formula; space group; method; atomic volume [Å³ per atom]; measured
Fe2GeSn; P-3m1; r2SCAN meta-GGA; 19.7; -
HfO6Pd2; Pnnm; r2SCAN meta-GGA; 11.2; -
As2Se5Si; P2_1/c; r2SCAN+rVV10; 26.9; -
SiW9; P4/mmm; r2SCAN meta-GGA; 15.5; -
BPt2Ta; P-3m1; r2SCAN meta-GGA; 13.3; -
AgBHf2O6; P-1; r2SCAN meta-GGA; 12.6; -
Br2CSc2; P-3m1; r2SCAN meta-GGA; 20.7; -
As3Cr2In; P3; r2SCAN+rVV10; 21.2; -
AsCoNi; Amm2; r2SCAN meta-GGA; 12.2; -
AlB8; P-1; r2SCAN meta-GGA; 7.9; -
Al5Be4In5Li2N24Si8; P1; HSE06 hybrid DFT; 10.3; -
Ca2FeGaO5; Ima2; r2SCAN meta-GGA; 12.3; Ca2FeGaO5 (Pnma): volume = 12.31 Å³/atom (diffraction)
Co4Ni3Rh9Al8; Pmma; r2SCAN meta-GGA; 12.5; -
CFeW; Pnma; r2SCAN meta-GGA; 10.4; -
AgCrF7; P21/m; r2SCAN+U+rVV10; 13.9; -
AlNbO6Pt; P2_1; r2SCAN meta-GGA; 10.5; -
La3Mg6O28Sb7; P-1; r2SCAN meta-GGA; 12.4; -
Ni2O5Rh2; C2/m; r2SCAN+U; 10.6; -
CrO6V3; Ia-3; r2SCAN+U; 10.3; -
O8ReRu2W; Pnn2; r2SCAN meta-GGA; 10.4; -
MnNa2O8S2; C2/c; r2SCAN+U; 12.2; -
MgO5PSb; C2/c; r2SCAN+U+rVV10; 11.9; -
LaFe2Co11; P4/mbm; r2SCAN meta-GGA; 12.8; -
CF2Sc2; P-3m1; r2SCAN+rVV10; 12.1; -